| Compound | Symmetry | System | Theory | Remark | Result | experiment |
|---|---|---|---|---|---|---|
| orthorhombic SeSn | Pnma, no. 62 | (100) in-plane biaxial strain of -1.6% | rev-vdW-DF2 | - | energy relative to the unstrained cell 3.854 meV/atom; mean in-plane stress, positive in tension -1.435 GPa | - |
| Be3CdO4 | Pm, no. 6 | (001) in-plane biaxial strain of +3% | CHGNet 0.3.0 (machine-learned potential) | - | energy relative to the unstrained cell 11.84 meV/atom; mean in-plane stress, positive in tension 6.073 GPa | - |
| BiSb3Te6 | - | two-dimensional crystal | HSE06@PBE | doubtful: the k-points may have missed a band edge, or a crossing of bands | calculated band gap 1.11 eV | - |
| Cl2I2Ta | Immm, no. 71 | - | r²SCAN+D3(BJ) | - | energy of formation -1.24 eV per atom | - |
| O6PbSnSr2 | C2/m, no. 12 | - | MACE-MPA-0 (machine-learned potential) | - | energy of formation -2.12 eV per atom | - |
| MoSSe | P-3m1, no. 164 | (0001) in-plane biaxial strain of -4.5%, no out-of-plane cell relaxation | MACE-MPA-0+D3(BJ) (machine-learned potential) | without LO-TO splitting | top optical phonon 447 cm⁻¹ | MoSSe (P3m1): highest zone-centre phonon = 442 cm⁻¹ (film, 1 layer, 10 K, Raman) |
| ordered KCl0.5Br0.5 | R-3m, no. 166 | (0001) in-plane biaxial strain of +1.5% | PET-OMat-S (machine-learned potential) | without LO-TO splitting | top optical phonon 134 cm⁻¹ | - |
| rutile GeO2 | P42/mnm | +1.2% biaxial strain in the (001) plane | GGA-PBEsol | - | lattice constant a 4.479 Å; lattice constant c 2.866 Å; density 6.042 g/cm³; mean distance to the nearest neighbour 1.883 Å; shortest distance from O to its first shell of neighbours 1.883 Å; longest distance from O to its first shell of neighbours 1.946 Å | unstrained GeO2 (tetragonal, P42/mnm): a = 4.404, c = 2.858 Å, density = 6.239 g/cm³ (298 K) |
| O8Si3Zr | P3m1, no. 156 | - | GGA-PBE | - | volume 20.2 Å³ per atom | - |
| Ni4Pd | Immm, no. 71 | - | PET-OMat-S (machine-learned potential) | - | energy of formation 0.03 eV per atom | - |
| Ba3O9Sn2Zr | P-3m1, no. 164 | - | MACE-MPA-0 (machine-learned potential) | - | volume 14.9 Å³ per atom | - |
| FeMn2Ni3 | Pmmm, no. 47 | - | PET-OMat-S (machine-learned potential) | - | bulk modulus 138 GPa | - |